formula, symmetry, system, lab value, theory, remark, calculated Eg [eV]
Ti2Ru3Al, Cmmm, -, -, HSE06, -, 0.00
AlNbO4, Cmmm, -, -, DD-PBE0, -, 3.30
LuO8Ta2Y, C2, -, -, HSE06, -, 5.75
HfZrO4, Pc, -, -, r2SCAN+D3(BJ), -, 4.34
CaTe4Zn3, P-4m2, -, -, PBEsol+U, -, 1.18
Al5In2Sb7, R3m, in the In2Ga5Sb7 lattice, -, HSE06, -, 1.23
rock-salt CaTe, Fm-3m, -1.2% biaxial strain in the (001) plane, unstrained CaTe (Fm-3m): optical gap = 4.1 eV, GW (G₀W₀@PBE), -, 2.68
InMn, P4/mmm, -, -, HSE06, -, 0.00
IrKS2, R3m, -, -, GW (G₀W₀@r2SCAN), -, 2.12
bcc K, -, +2% biaxial (001) strain at constant perpendicular cell length, "unstrained K (Im-3m): band gap = 0 eV (a metal, no gap)", HSE06, -, 0.00
Ti4PdPt3Ge4, P-43m, -, -, rSCAN, -, 1.04
BeS, P42/mnm, -, BeS (F-43m): band gap = 5.5 eV, HSE06, -, 4.29
ordered ZrGe0.25Sn0.75, P-43m, -, -, r²SCAN, doubtful: the gap is so narrow that the bands may be crossed or inverted, 0.06
OSr, P63/mmc, starting from the P63/mmc structure, "OSr (phase not stated): band gap = 5.7 eV (indirect, approximate)", r²SCAN, -, 3.00
Ba2O6TaY, C2/m, in the Ba2LaTaO6 lattice, "unstrained Ba2O6TaY (Fm-3m): band gap = 4.6 eV (powder, diffuse reflectance)", r²SCAN, -, 3.83
In5N2P3, R3m, -, -, N12-SX, -, 0.00
rhombohedral AlLaO3, -, -, band gap = 5.6 eV (perovskite), HSE06, -, 5.31
C2MgMnO6, R-3, biaxially strained by -0.5% in the (10-10) plane, -, M08-SO, -, 9.18
Mo2Se8Zr, C2/m, -, -, HSE12, -, 0.00
LaIBr2, Cmc21, -, -, HSE06+D3(BJ), -, 3.42
Zn3Ta2O8, Cmce, -, "Zn3Ta2O8 (C2/c): band gap = 4.5 eV (powder, UV-Vis diffuse reflectance)", HSE06, -, 5.24
MgSc2Se4, I-42m, -, "MgSc2Se4 (Fd-3m): band gap = 2.3 eV (powder, optical absorption)", HSE06, -, 3.13
ordered Sn0.25Si0.75O2, C2/m, -, -, LDA, -, 3.47
AuClCs3I2Rb, Pm, -, -, AM05, -, 3.47
CoPd2Al3, P4/mmm, -, -, r²SCAN, -, 0.00
BiCaLi, I4/mmm, -, -, HSE12+SOC, -, 0.00
C5HfSi2Ta2, P3m1, -, -, r2SCAN+SOC, -, 0.00
γ-InSe, R3m, at 4 GPa, "InSe (rhombohedral, R3m) at ambient pressure: band gap = 1.32 eV (indirect)", HSE06+D3(BJ), -, 1.30
V2MoPd, P4/nmm, -, -, r2SCAN+D3(BJ), -, 0.00
CsGaInO4Rb, P2/m, -, -, DD-RSH-CAM, -, 4.94
FeIr5, Cmmm, "+2.4% [100] uniaxial strain, lateral dimensions fixed", -, HSE06, -, 0.00
CuNdP2, I-4m2, -, -, HSE06, -, 0.00